Computed values

HSE06 gives CuNi₂O₃ in C2/m (remark: doubtful) a max. atomic spin moment m_s of 1.648 μ_B. HSE06 predicts that Mn2PCl in Cm (+1.2% biaxial strain in the (001) plane) has a max. atomic spin moment m_s of 3.845 μ_B. PBEsol gives Ca₂CrNiO₆ in P4/mmm (remark: doubtful) a max. atomic spin moment m_s of 0.736 μ_B. r2SCAN+D3(BJ) predicts that MnC₂O₆ in P2₁/c (AFM, alternating (001) planes) has a max. atomic spin moment m_s of 2.992 μ_B and a ΔE vs. FM start of -7.86 meV per Mn atom. r2SCAN gives BaSrV₂O₆ in P6̄m2 (spin-polarized, FM) a max. atomic spin moment m_s of 0.077 μ_B. r2SCAN predicts that Cs₃Mn₂NiF₉ in R3̄m has a max. atomic spin moment m_s of 4.600 μ_B. r2SCAN predicts that Na₃LiV₂O₆ in C2/c has a max. atomic spin moment m_s of 1.050 μ_B. RPBE predicts that AlMn in Pm3̄m (remark: not the ground state) has a max. atomic spin moment m_s of 2.880 μ_B. Experimentally, AlMn (τ, P4/mmm) has an ordered moment of 1.94 μB (for Mn). HSE03 predicts that MgMn₂Se₄ in Fd3̄m (remark: doubtful: the run may have ended in a false, metastable or unconverged electronic or spin state) has a max. atomic spin moment m_s of 2.233 μ_B. r2SCAN gives Mn₂CoNi in Pmmm ((010) in-plane biaxial strain of +2.4%) a max. atomic spin moment m_s of 3.440 μ_B. r2SCAN predicts that FeAs2F12 in I-42d has a max. atomic spin moment m_s of 3.750 μ_B. PBE predicts that FeNi₅O₆ in C2/m (remark: not the ground state) has a max. atomic spin moment m_s of 3.591 μ_B. PBE gives La₂FeAlO₆ in P4/mmm (remark: doubtful) a max. atomic spin moment m_s of 2.181 μ_B. r2SCAN gives BaMn₂Sb₂O₈ in R3̄ a max. atomic spin moment m_s of 4.490 μ_B. PBE+D3(BJ) gives nickel phosphorus trisulfide (NiPS₃) in C2/m ((001) in-plane biaxial strain of +2%) a max. atomic spin moment m_s of 1.102 μ_B, an elastic strain energy of 7.425 meV/atom and a mean in-plane normal stress in the tension-positive convention of 3.435 GPa. Measurements on unstrained NiPS3 (C2/m) find an ordered moment of 1.05 μB (for Ni, by neutron diffraction). PBEsol gives Fe₃Ni₂ in C2/m ((100) in-plane biaxial strain of +2.4%) a max. atomic spin moment m_s of 2.539 μ_B and a mean in-plane normal stress in the tension-positive convention of 5.029 GPa. Experiment gives unstrained Fe0.6Ni0.4 (alloy, Fm-3m) an ordered moment of 2.44 μB (polycrystal, for Fe, 298 K, disordered, neutron scattering). HSE06 gives Cs₂AgCrCl₆ in P3̄m1 (-1% [112̄0] uniaxial strain) a max. atomic spin moment m_s of 3.013 μ_B. PBEsol gives hcp nickel in P6₃/mmc (AFM, alternating (112̄0) planes) a max. atomic spin moment m_s of 0.056 μ_B and an energy with respect to the ferromagnetically initialized state of 53.95 meV per Ni atom. Measurements on Ni (Fm-3m) find an ordered moment of 0.6 μB (for Ni, reduced to saturation at 0 K). PBE predicts that AgCo₇O₈ in R3̄m (uniaxial [0001] strain of +3%, laterally clamped) has a max. atomic spin moment m_s of 2.446 μ_B, an elastic strain energy of 5.667 meV/atom and an applied uniaxial stress (σ > 0 for tension) of 6.263 GPa. PBEsol gives H₄FeO₂Cl₂ in C2/m a max. atomic spin moment m_s of 3.338 μ_B. PW91 gives Hf3VO8 in P-4m2 (at 6 GPa) a max. atomic spin moment m_s of 1.061 μ_B. WC predicts that MnFe₂Al in R3̄m ((112̄0) in-plane biaxial strain of +2%) has a max. atomic spin moment m_s of 2.059 μ_B. rSCAN gives CdCoF4 in Cmmm (spins alternating (010) planes) a max. atomic spin moment m_s of 2.760 μ_B. PBEsol predicts that MnSnTa₂O₈ in C2/m ((100) in-plane biaxial strain of +0.8%) has a max. atomic spin moment m_s of 4.324 μ_B, an elastic strain energy of 0.559 meV/atom and a mean in-plane normal stress in the tension-positive convention of 0.918 GPa.